DFT results

chalcopyrite CuGaTe2 [I-42d] by an optimally tuned hybrid (PBE-based) → tuned fraction of short-range exact exchange 27.8 %, spread of the WF selected for tuning 7.45 Å²
PtIn [C2/m] by r2SCAN → atomic volume 19 Å3/atom
epsilon-Ag$_{2}$V$_{4}$O$_{11}$ by HSE06 → calculated E$_{g}$ 1.9 eV [measured: Ag2V4O11 (C2/m): band gap = 2.1 eV (nanostructure, UV-vis absorption)]
AgIn4GaSe8 [P-42m] by G0W0 from r2SCAN (with r2SCAN's spin-orbit coupling added) → calculated spin-orbit-corrected G0W0 minimum direct gap 1.51 eV, calculated G0W0+SOC direct–fundamental gap difference 0.04 eV
W2B [I4/mcm], (001) surface by RPBE → electron work function 4.9 eV
monoclinic Pb$_{8}$Sn$_{7}$RuTe$_{16}$ (lead tin ruthenium telluride) [Cm, #8] by r2SCAN+rVV10 → net magnetic moment μ 0.0 μB per atom
Nd5Bi4Te [I4/m], (001) surface by r2SCAN+rVV10 → E$_{surf}$ 0.7 J m-2
tetragonal La-Mg-Ni compound La$_{2}$MgNi$_{2}$ [P4/mbm, #127], (310) face, no spin by r2SCAN → E$_{surf}$ 1.0 J m-2
hexagonal Sc$_{5}$Ge$_{3}$ (scandium germanide) [P6$_{3}$/mcm, #193], no spin by r2SCAN → enthalpy of formation -0.9 eV atom⁻¹
tetragonal La-Sc-Au-Bi compound La$_{11}$ScAu$_{12}$Bi$_{16}$ [P$\bar{4}$, #81] by PBEsol → modulus of elasticity in shear 37 GPa, elastic modulus (E) 96 GPa
TiV4W [C2/m], no spin by r2SCAN → atomic volume 14 Å3/atom
cubic Cu$_{7}$AsS$_{6}$ [P2$_{1}$3, #198] by r2SCAN, averaged at 300 K, over all directions → mean hole effective mass m$_{h}$* 6.34 mₑ
monoclinic Y$_{24}$Al$_{7}$OsO$_{48}$ (yttrium aluminum osmium oxide) [Cm, #8] by r2SCAN (remark: the magnetic order is undecided) → net magnetic moment μ 0.0 μB per atom
orthorhombic Hf$_{4}$GaC$_{2}$ (hafnium gallium carbide) [Cmcm, #63], (130) face by r2SCAN → E$_{surf}$ 2.0 J m-2
orthorhombic Co-Pt compound Co$_{3}$Pt$_{5}$ [Cmmm, #65], Co$_{i}$ defect by r2SCAN (remark: with the framework broken) → binding energy of a single interstitial Co atom -2.40 eV
monoclinic Y$_{3}$NTe$_{3}$ [P2$_{1}$/c, #14] by r2SCANh → calculated lowest direct bandgap 2.01 eV, calculated band gap in the presence of spin-orbit coupling 1.81 eV, mass per unit volume 5.53 g cm⁻³, energy relative to competing phases 3 meV/atom
trigonal Fe-Co compound Fe$_{7}$Co$_{2}$ [P$\bar{3}$m1, #164] by OFR2 → atomic volume 11 Å3/atom
orthorhombic LaScO$_{3}$, (100) face by the study of adsorption in HSE06 (starting from r2SCAN's structures) → adsorption energy E$_{ads}$ of OH calculated with the HSE06 hybrid functional 1.11 eV
Ba2Ti3Nb4O18 [P21/c] by HSE06 → net magnetic moment μ 0.0 μB per atom
rhombohedral LuBi$_{7}$Cd$_{16}$Sb$_{8}$O$_{48}$ [R3, #146] by r2SCANh → calculated E$_{g}$ 3.3 eV
2H-SiC, no spin by r2SCAN → mass per unit volume 3.22 g cm⁻³, cohesive energy per atom 6.43 eV atom⁻¹ [measured: SiC (2H wurtzite, P63mc): density = 3.2 g/cm³ (single crystal, X-ray density, X-ray diffraction); SiC (phase not stated): cohesive energy = 6.15 eV per atom]
beta-NaGaO$_{2}$, (010) face, atoms: as cut by r2SCAN+rVV10 → ionisation energy I at the semilocal level 6.73 eV, E$_{vac}$ − E$_{CBM}$ (semilocal DFT) 3.21 eV
tetragonal Ba$_{2}$SeO$_{5}$ [I4mm, #107] by the study of doping limits (r2SCAN+rVV10, against HSE06's band edges) → depth of the n-type pinning level below the bottom of the conduction band 1.52 eV
tetragonal BaSi$_{2}$ (barium silicide) [I4$_{1}$/amd, #141], (112) face by r2SCAN → E$_{surf}$ 0.5 J m-2
KSrNb2O6 [P4/mmm] by r2SCAN+rVV10 → modulus of elasticity in shear 112 GPa, elastic modulus (E) 284 GPa
monoclinic Hf$_{2}$Ta$_{3}$Ge$_{4}$ (hafnium tantalum germanide) [P2$_{1}$/c, #14] by r2SCAN → net magnetic moment μ 0.0 μB per atom
orthorhombic ZrTi$_{2}$N (zirconium titanium nitride) [Cmcm, #63], no spin by r2SCAN → mass per unit volume 5.56 g cm⁻³, cohesive energy per atom 5.96 eV atom⁻¹, electronic density of states at the Fermi level N(E$_{F}$) 0.867 per eV per atom
orthorhombic Sr$_{23}$MgHf$_{4}$O$_{32}$ (strontium magnesium hafnium oxide) [Amm2, #38] by r2SCAN0 → mass per unit volume 5.33 g cm⁻³, energy relative to competing phases 51 meV/atom
9R-BaMnO$_{3}$ by r2SCAN+U → modulus of elasticity in shear 68 GPa, elastic modulus (E) 170 GPa
tetragonal Fe-Ir compound Fe$_{4}$Ir [I4/m, #87] by r2SCAN → net magnetic moment μ 2.4 μB per atom
tetragonal Ta-Mo compound Ta$_{2}$Mo [I4/mmm, #139] by r2SCAN → incompressibility 224 GPa
SrGa2O4 [P21/c] by DD-RSH-CAM with spin-orbit coupling → calculated lowest direct band-to-band transition energy minus band gap in DD-RSH-CAM 0.00 eV